First-principles data

| Crystal | Symmetry | Case | Theory | Remark | Magnetization M [Bohr magnetons per atom] | lab value |
|---|---|---|---|---|---|---|
| Tl2MnSnTe4 | I-42m | +1% biaxial strain in the (001) plane | r2SCAN | - | 0.00 | - |
| FeMnMoZn | F-43m | in the MoMnFeAl lattice | WC | - | 0.23 | - |
| Ba2CuFeO3S | P4/nmm | (100)-plane biaxial strain: -1.2% | r2SCAN | - | 0.61 | - |
| Hf2CrPt | P4/mmm | - | r2SCAN | - | 0.20 | - |
| Co4Ni3Pt3 | P3m1 | - | r2SCAN+rVV10 | - | 1.12 | - |
| FePt | Pm-3m | - | PBEsol | not the ground state | 1.71 | FePt (P4/mmm): saturation moment per atom 1.7 μB (magnetization) |
| plutonium dodecaboride | Fm-3m | - | HSE12s | - | 0.35 | - |
| CCr3N5Ti3 | P3m1 | - | r2SCAN+rVV10 | - | 0.70 | - |